Computed values

## bcc Ta
DFT (PBEsol) results
DOS near EF (about ±0.2 eV): 1.308 states/eV per atom
avg. Fermi velocity vF: 6.120 10⁵ m/s

## trigonal ordered CuAl₀.₅Ga₀.₅O₂ [P3̄m1, #164], mercury-on-copper substitution (Hg_{Cu}), 1 of 8 replaced
HSE06 hybrid DFT results
calculated energy separation between the highest filled and lowest empty states: 0.595 eV
net spin magnetisation per cell: 0.997 μ_B
maximum spin magnetic moment on a single atom: 0.258 μ_B

## monoclinic ordered Sc₀.₆In₀.₂Al₀.₂N(010) surface [Cm, #8], 8.9 Å thick
PET-MAD-S 1.6+D3(BJ) (machine-learned potential) results
surface energy: 1.5 J/m²

## rhombohedral PbSnSSe(112̄0) surface [R3m, #160], 6.3 Å thick
DFT-LDA results
ionisation energy: 4.6 eV

## trigonal ordered Sn₀.₁₂₅Si₀.₈₇₅ [P3m1, #156], neutral vacancy on the silicon sublattice (V_{Si}) (site 6 of 7), 32-site supercell, μ_Sn at the Sn-rich limit
DFT (PBE) results
remark: doubtful: it includes the strain energy of another functional's geometry
energy of formation: 0.7 eV

## CsAgF₃ perovskite [I4/mcm, #140], chlorine-on-fluorine substitution (Cl_{F}) (6-fold site), 4.17% Cl-doped
DFT (PBE) results
a: 6.621 Å
unit cell dimension c: 8.870 Å
average distance from the dopant site to its 2 nearest neighbors: 2.382 Å
ΔV/V (per-atom volumes): 3.513 %

## orthorhombic CoNiCu₂ [Pmm2, #25]
DFT (PBE) results
cell volume per atom: 11 Å^3/atom

## monoclinic HfO₂
DFT-LDA results
calculated minimum direct energy gap: 4.000 eV
experiment: smallest direct gap = 5.61 eV (monoclinic, powder, 300 K, diffuse reflectance)

## rhombohedral HgSnCO [R3m, #160]
r2SCAN meta-GGA results
a: 3.577 Å
unit cell dimension c: 18.04 Å

## 2H-AlP, neutral aluminum self-interstitial (Alᵢ), 36-site supercell, μ_Al at the Al-rich limit
DFT (PBEsol) results
energy of formation: 3.0 eV

## trigonal Zn₃S₂Se [P3m1, #156], neutral vacancy on the zinc sublattice (V_{Zn}) (next to 4 S), periodic cell with 24 atoms
DFT (PBEsol) results
remark: doubtful: the moment doesn't fit the electron count, so bands are partly filled on this k-mesh
net spin magnetisation per cell: 0.774 μ_B
maximum spin magnetic moment on a single atom: 0.094 μ_B

## rhombohedral HfZrCN [R3m, #160], neutral vacancy on the nitrogen sublattice (V_{N}), 28-atom simulation cell, with respect to the elemental phases
r2SCAN meta-GGA results
remark: doubtful: it includes the strain energy of another functional's geometry
energy of formation: 3.6 eV

## ilmenite LiNbO₃(0001) surface, 9.4 Å thick
DFT (PBE) results
calculated minimum direct energy gap: 4.048 eV
experiment: bulk LiNbO3 (R3c): smallest direct gap = 4.12 eV (optical absorption)

## tetragonal LaRu₂As₂ [I4/mmm, #139], neutral vacancy on the lanthanum sublattice (V_{La}), periodic cell with 25 atoms
r2SCAN meta-GGA results
average outward relaxation of the first-neighbor shell around the defect: 0.019 Å
maximum host-atom displacement Δr_max: 0.109 Å

## cubic Li₂CdPb [Fm3̄m, #225], indium-on-cadmium substitution (In_{Cd}), 1 of 8 replaced
DFT (PBEsol) results
remark: doubtful
DOS near EF (about ±0.4 eV): 0.267 states/eV per atom

## rhombohedral GaP(112̄0) surface [R3̄m, #166], 3.9 Å thick
PBE+D3(BJ) results
calculated bandgap: 0.7 eV
experiment: bulk GaP (zinc blende, F-43m): band gap = 2.34 eV (10 K)

## orthorhombic Na₂PbO₂(010) surface [P2₁2₁2₁, #19], 6.8 Å thick
DFT (PBEsol) results
surface energy: 0.9 J/m²

## InGaSe2, sheet
HSE06 hybrid DFT results
remark: doubtful
ionisation energy: 6.6 eV

## tetragonal Na₃VO₄(100) surface [I4̄2m, #121], 5.0 Å thick
DFT (PBEsol) results
EA: 1.8 eV

## triclinic ordered Si₀.₅Ge₀.₃₇₅Sn₀.₁₂₅ [P1, #1], neutral vacancy on the silicon sublattice (V_{Si}) (next to 3 Si and 1 Sn), periodic cell with 32 atoms
r2SCAN meta-GGA results
average outward relaxation of the first-neighbor shell around the defect: -0.439 Å
maximum host-atom displacement Δr_max: 1.878 Å

## beta-InSe, 2D slab, thickness of 3 layers
HSE06 hybrid DFT results
calculated minimum direct energy gap: 1.632 eV
experiment: InSe (P63/mmc): band gap = 1.34 eV (as the energy of the lowest free exciton, at 17 K, by optical absorption, on a single crystal)

## trigonal MgCdZnTe₃ [P3m1, #156], antimony-on-tellurium substitution (Sb_{Te}) (next to 4 Cd), 1 of 18 replaced
optB88-vdW results
remark: doubtful: the moment doesn't fit the electron count, so bands are partly filled on this k-mesh
net spin magnetisation per cell: 0.555 μ_B
maximum spin magnetic moment on a single atom: 0.192 μ_B

## monoclinic KO₃Cl(010) surface, 11.2 Å thick
DFT-LDA results
EA: 2.1 eV

## monoclinic ordered Ga₀.₇₅Al₀.₂₅As₀.₅P₀.₅(010) surface [Cm, #8], 7.9 Å thick
DFT (PBEsol) results
surface energy: 0.8 J/m²

## Sr2CuO2I2 [I4/mmm], sheet, 2 layers
PBE+D3(BJ) results
energy of cleavage: 0.3 J/m²

## SnSeS [Imma], (110) surface, 5.3 Å film
DFT (PBE) results
EA: 4.6 eV

## tetragonal IrPd₂NiGe₂(100) surface [P4/nmm, #129], 5.6 Å thick
DFT (PBEsol) results
calculated bandgap: 0.0 eV

## hexagonal ordered Hg₀.₅Zn₀.₅Se [P6₃mc, #186]
DFT (PBEsol) results
elastic stiffness constant C44: 17.40 GPa
Poisson's ratio from the Hill-averaged bulk and shear moduli: 0.349
isotropic aggregate VP: 3.441 km/s
transverse wave speed cT in a polycrystalline solid: 1.657 km/s
Debye temperature derived from elastic moduli: 188.4 K

## orthorhombic ordered Zr₀.₂Ti₀.₈N(001) surface [Immm, #71], 22.8 Å thick
r2SCAN meta-GGA results
surface energy: 2.9 J/m²

## CrBr2 [C2/m], sheet, 4 layers
HSE06 hybrid DFT results
remark: not the ground state; doubtful: the step to a band edge, which was taken from another method's bands, may not hold here
EA: 3.7 eV

## rock-salt ScN
revTPSS results
calculated bandgap: 0.0 eV
experiment: band gap = 0.9 eV

## monoclinic ordered Hf₀.₇₅Ti₀.₂₅S₂ [P2/m, #10]
PBE+D3(BJ) results
calculated bandgap: 0.4 eV